| compound | space group | lab value | method | average volume per atom [Å³/atom] |
|---|---|---|---|---|
| Li<sub>3</sub>CaMnAs<sub>3</sub> | R-3, #148 | - | DFT-PBE | 20 |
| orthorhombic SnSe | Pnma, #62 | SnSe (Fm-3m): volume 27.27 Å³/atom (diffraction) | DFT (LDA) | 26 |